Computed values

Task: estimate the r2SCAN+rVV10 result for Nb4N5 [No. 87].
Answer: E_f -1.3 eV/atom

Task: estimate the r²SCAN result for Gd2HgS4 [Fd-3m].
Answer: E_f -1.7 eV/atom

Task: estimate the HSEsol result for VCa15Sr8Sb16 [No. 8].
Answer: E_f -1.1 eV/atom

Task: estimate the r2SCAN+rVV10 result for InGeSe3 [No. 162].
Answer: E_f -0.5 eV/atom

Task: estimate the r²SCAN result for NbTi3C4 [No. 65] (no spin).
Answer: E_f -0.9 eV/atom

Q: What does r2SCAN+U give for W12Sc11BiO48 [No. 10]?
A: The E_f is -2.8 eV/atom.

Task: estimate the r²SCAN result for Sr4OF6 [P42/nmc].
Answer: E_f -4.0 eV/atom

Q: What does HSE06 give for spinel Rh2CoO4?
A: The E_f is -1.1 eV/atom.

Q: What does r²SCAN give for Ti5Sc3N8 [No. 166]?
A: The E_f is -2.0 eV/atom.

Q: What does r²SCAN give for Zr32C31S [No. 221] (no spin)?
A: The E_f is -1.0 eV/atom.

Task: estimate the r2SCAN+U result for TiFe2O5 [No. 63].
Answer: E_f -2.3 eV/atom
When it is measured, the formation enthalpy is -1753.5 kJ/mol, or -2.2717 eV/atom (pseudobrookite, 298 K).

Task: estimate the r²SCAN result for GeSiO4 [P3121].
Answer: E_f -2.4 eV/atom

Q: What does r2SCAN+rVV10 give for alpha-Zn2V2O7 [C2/c]?
A: The E_f is -2.3 eV/atom.

Q: What does r²SCAN give for delta-InNi [No. 221]?
A: The E_f is -0.1 eV/atom.
In the lab, InNi (P6/mmm) shows a formation enthalpy of -47.3 kJ/mol (at 298 K).

Q: What does r²SCAN give for W3Sc2Si4 [No. 62]?
A: The E_f is -0.6 eV/atom.

Task: estimate the r2SCAN+rVV10 result for Ca2SiSe4 [No. 62].
Answer: E_f -1.5 eV/atom